Computed values

C<sub>12</sub>H<sub>14</sub>N<sub>2</sub>O<sub>2</sub>S (P2<sub>1</sub>, #4); DFT-HSE06; calculated E<sub>g</sub> (direct): 4.77 eV; calculated band gap with SOC: 4.69 eV
Heusler Co<sub>2</sub>TiSi; r2SCAN + spin-orbit coupling; spin magnetisation: 0.50 T; vs measured: saturation moment per atom 0.49 μB (L2_1 Heusler, 5 K, SQUID magnetometry)
LaCdPO (R-3m, #166); DFT-r2SCAN; energy separation between the two highest valence bands: 0.00 eV
CaYAuSe<sub>3</sub> (Pnma, #62); DFT-r2SCAN; minimum gold–selenium bond distance d<sub>min</sub>: 2.63 Å; minimum yttrium–selenium bond distance d<sub>min</sub>: 2.88 Å; minimum calcium–selenium bond distance d<sub>min</sub>: 3.00 Å